1. Fe$_{3}$GeC (Pm$\bar{3}$m): GGA-PBEsol average volume per atom 10.1 Å³/atom
2. Sc$_{3}$Al$_{2}$N$_{5}$ (Immm): DFT-LDA hole effective mass m$_{h}$* harmonically averaged over directions 0.411 m₀
3. YScInN$_{3}$ (C2/m): r²SCAN lattice parameter along the a axis 11.08 Å, cell length b 3.340 Å, lattice constant c 9.323 Å, β (conventional cell) 115.5 °
4. Ti$_{4}$InC$_{2}$Sb (P$\bar{6}$m2), (11$\bar{2}$0) surface, 8.0 Å thick film: GGA-PBE electronic DOS in a window of about ±0.2 eV centered on the Fermi energy 0.647 states/eV per atom
5. SnGeSSe$_{3}$ (Cm), isolated sheet, 4-layer-thick film: PBE+D3(BJ) cleavage energy 0.39 J/m^2
6. NaLaOSe (R3m), As$_\text{Se}$ defect, 1 in every 13 substituted: optB88-vdW total spin moment m$_{s}$ of the cell 1 Bohr magnetons, maximum atom-resolved spin moment 0.561 Bohr magnetons
7. Ba$_{2}$ZrTiO$_{6}$ (P4mm), neutral V$_\text{O}$ defect (next to 1 Ti), 30-atom cell, μ$_{i}$ = μ$_{i}$(pure element): MACE-MPA-0+D3(BJ) (machine-learned potential) defect formation energy 5.23 eV
8. CdZnTe$_{2}$ (P3m1), Al$_\text{Zn}$ defect (site 3 of 3), 1 in every 9 substituted: r²SCAN (remark: doubtful) total spin moment m$_{s}$ of the cell 0.111 Bohr magnetons, maximum atom-resolved spin moment 0.028 Bohr magnetons
9. rock-salt TiN (Fm-3m), B substituting for N, 1 in 16: PET-OMat-S (machine-learned potential) substitution energy E$_{sub}$ 2.57 eV
10. TiMoSi2 (Pmn21), (100) surface, 7.9 Å film: GGA-PBE E$_{vac}$ − E$_{F}$ 4.31 eV
11. fcc elemental magnesium: PET-OMAD-S (machine-learned potential) average volume per atom 22.5 Å³/atom [expt.: Mg (P63/mmc): volume 23.24 Å³/atom (diffraction)]
12. PbGe (F-43m), (110) surface, 6.8 Å film: r²SCAN computed energy gap 0.00 eV
13. GdFeO3-type barium zirconium trisulfide, (100) surface, 3.5 Å thick film: HSE06@PBE valence band maximum below the vacuum level 5.37 eV
14. γ′-AlNi$_{3}$ (Pm$\bar{3}$m): GGA-PBEsol D$_{calc}$ 7.745 g/cm³, mean distance to the closest neighbouring atom 2.488 Å, lattice parameter along the a axis 3.518 Å, average distance between Al and its 12 nearest neighbours 2.488 Å, average distance between Ni and its 12 nearest neighbours 2.488 Å [expt.: density 7.5 g/cm³, a = 3.572 Å (AuCu3 I type (L1_2))]
15. AlGaO$_{3}$ (R3c): GGA-PBEsol mean electronic dielectric constant ε$_{∞}$ 3.801, zero-frequency electronic refractive index (directional average) 1.950, birefringence Δn (n$_{e}$ − n$_{o}$) -0.029
16. Ti$_{3}$VCo$_{8}$Sn$_{4}$ (Pm$\bar{3}$m): MACE-MPA-0 (machine-learned potential) B$_{0}$ 170 GPa